cinnabar-type mercury selenide by DFT (LDA) => volume 23.9 Å³ per atom; vs measured: HgSe (F-43m): volume = 28.15 Å³/atom (diffraction)
CuLaO₆Ti₂ in P4/mmm by DFT-PBE (remark: doubtful) => hole mass (harmonic mean over directions) 3.876 m_e